Calculations on Li4CuCl5 (P3m1) with r2SCAN yield a volume of 17.4 Å^3/atom. Calculations on UHTe (P4/nmm) with PBE yield a volume of 19.7 Å^3/atom. Calculations on CrRuIrO6 (P42nm) with r2SCAN yield a volume of 10.2 Å^3/atom. Calculations on MoCoP (P-62m) with r2SCAN yield a volume of 12.0 Å^3/atom. With r2SCAN+rVV10, we obtain for YMgAgP2 (P3m1) a volume of 20.1 Å^3/atom. With r2SCAN+rVV10, we obtain for Bi2TeSe2 (P3m1) a volume of 31.8 Å^3/atom. In experiments on Bi2TeSe2 (R-3m), the volume is 29.43 Å³/atom (diffraction). With r2SCAN+rVV10, we obtain for CoTeI (Pmmn) a volume of 26.2 Å^3/atom. Calculations on RbVF3 (P63/mmc) with r2SCAN+rVV10 yield a volume of 15.6 Å^3/atom. Experiment gives RbVF3 (Pm-3m) a volume of 14.63 Å³/atom (diffraction). With r2SCAN, we obtain for CaPdGa (Pnma) a volume of 20.1 Å^3/atom. With r2SCAN, we obtain for D03 YMg3 a volume of 24.4 Å^3/atom. With r2SCAN+U, we obtain for Fe2O3 (iron sesquioxide) (Cm) a volume of 11.1 Å^3/atom. Measurements on Fe2O3 (R-3c) find a volume of 10.04 Å³/atom (diffraction). Calculations on ZrCoP (Pnma) with r2SCAN yield a volume of 13.8 Å^3/atom. With PBE, we obtain for CaGe2F6 (P42/m) a volume of 25.9 Å^3/atom. With r2SCAN+rVV10, we obtain for ThCo3Ni2 (P6/mmm) a volume of 13.8 Å^3/atom. Calculations on DyAsS (Pnma) with PBE yield a volume of 20.9 Å^3/atom. With r2SCAN, we obtain for high-temperature cubic barium sulfate a volume of 16.2 Å^3/atom. As measured, BaSO4 (Pnma) has a volume of 14.44 Å³/atom (diffraction).